DFT results

crystal & symmetry & case & functional & remark & result & experiment \\
\hline
cubic Rh$_2$CuSn & Fm$\bar{3}$m & on the lattice of Rh2CuGe & DFT-HSE06 & - & density of states within about 0.2 eV of the Fermi level 0.259 states/eV per atom; mean Fermi velocity 7.695 10⁵ m/s & - \\
CdIr2Ge2 & I4/mmm & - & DFT-PBEsol & - & volume 17.2 Å³ per atom & - \\
tetragonal PtPdSi$_4$ & P4/mmm & at 15 GPa & HISS & - & lowest optical phonon at the zone centre (negative if imaginary) 91.27 cm⁻¹ & - \\
CaAl & Cmcm & - & DFT-PBEsol & - & lowest optical phonon at the zone centre (negative if imaginary) 142.4 cm⁻¹ & - \\
tetragonal ordered Mg$_{0.5}$Zn$_{0.5}$S & I$\bar{4}$2d & +1% uniaxial strain along [110] & DFT-HSE06 & without LO-TO splitting & highest zone-center phonon 349 cm⁻¹ & - \\
Bi2S2Te & C2/m & -1.5% uniaxial strain along [100] & HSE06+D3(BJ) & - & calculated band gap 1.62 eV & - \\
RbMoTeO6 & P312 & -1% uniaxial strain along [0001] & DFT-r2SCAN & - & density of states within about 0.2 eV of the Fermi level 0.205 states/eV per atom & - \\
monoclinic niobium diarsenide & C2/m & -1.5% biaxial strain in the (100) plane & DFT-PBEsol & - & volume 17.3 Å³ per atom & unstrained NbAs2 (C2/m): volume = 18.01 Å³/atom (295 K, diffraction) \\
NiAs-type cobaltous sulfide & - & - & RPA@r2SCAN & - & formation energy -0.35 eV per atom & formation enthalpy = -20.2 kcal/mol, or -0.438 eV/atom (298 K) \\
rhombohedral K$_3$Ag$_3$P$_2$ & R$\bar{3}$m & - & DFT-PBEsol & - & volume 25.6 Å³ per atom & - \\
trigonal elemental selenium & - & +0.8% biaxial strain in the (11-20) plane & DFT (LDA) & - & calculated smallest direct gap 0.798 eV & unstrained Se (P3221): smallest direct gap = 1.95 eV (at an unstated temperature) \\
Cd4STe3 & Amm2 & - & evGW0@r2SCAN & - & calculated smallest direct gap 1.137 eV & - \\
orthorhombic Ti$_4$Ni$_3$Cu & Pmmm & - & PET-OMat-S (machine-learned potential) & - & lowest optical phonon at the zone centre (negative if imaginary) -68.57 cm⁻¹ & - \\
orthorhombic PtZn$_2$Cu & Cmmm & - & DFT-HSE06 & without LO-TO splitting & highest zone-center phonon 224 cm⁻¹ & - \\
tetragonal SnSi$_5$ & I$\bar{4}$m2 & - & PET-OMAD-S (machine-learned potential) & - & lowest optical phonon at the zone centre (negative if imaginary) 75.36 cm⁻¹; mean lattice thermal conductivity at 300 K 30.05 W/(m K); lattice thermal conductivity across the c axis at 300 K 35.49 W/(m K); mean lattice thermal conductivity at 300 K with a single isotope of each element 32.04 W/(m K) & - \\
monoclinic Sc$_2$Ti$_4$O$_{11}$ & C2/m & - & DFT-PBEsol & - & static dielectric constant 31.3 & - \\